| Compound | Symmetry | Case | Method | Remark | Volume [Å³/atom] | observed |
|---|---|---|---|---|---|---|
| La<sub>2</sub>PtAgZn<sub>4</sub> | Amm2, #38 | - | HSE12 | - | 20.7 | - |
| MnBi<sub>2</sub> | Pnnm, #58 | - | DFT-PBEsol | not the ground state | 24.8 | - |
| BaSrHgSb<sub>2</sub> | Cmc2<sub>1</sub>, #36 | - | HISS | - | 35.3 | - |
| LaAlSeS | Pm, #6 | - | mBEEF | - | 23.5 | - |
| V<sub>5</sub>Mo<sub>3</sub> | Cmmm, #65 | - | SevenNet-0 (machine-learned potential) | doubtful: it relaxed to a cell whose proportions differ from the given one's by over 8% | 14.4 | - |
| Ca3GeO | Imma | - | DFT-PBEsol | - | 20.4 | Ca3GeO (Pm-3m): volume 21.14 Å³/atom (diffraction) |
| Zr<sub>2</sub>Nb<sub>4</sub>C<sub>3</sub> | P-3m1, #164 | - | vdW-DF3-opt1 | - | 14.7 | - |
| La<sub>4</sub>AsPBr<sub>4</sub> | C2/m, #12 | - | vdW-DF-cx | - | 31.5 | - |
| BaAgIn<sub>2</sub>Ge | Imm2, #44 | - | DFT-PBEsol | - | 25.3 | - |
| zinc blende MgSe | F-43m, #216 | -1.5% biaxial strain in the (001) plane | vdW-DF | - | 27.8 | - |
| ordered Sc<sub>2</sub>Se<sub>1.75</sub>S<sub>1.25</sub> | C2, #5 | - | DFT-r2SCAN | - | 23.0 | - |
| BeHg<sub>3</sub>S<sub>4</sub> | I-42m, #121 | - | DFT-r2SCAN | - | 22.4 | - |
| SnCSi | Imm2, #44 | +2.4% biaxial strain in the (001) plane | DFT-HSE06 | - | 17.4 | - |
| Ba<sub>2</sub>AuO<sub>3</sub> | Immm, #71 | - | DFT (LDA) | - | 17.5 | - |
| CaMgSi<sub>2</sub>Ge | Pm, #6 | - | DFT-r2SCAN | - | 23.2 | - |
| NaOsF6 | R-3 | - | MS0 | - | 13.2 | - |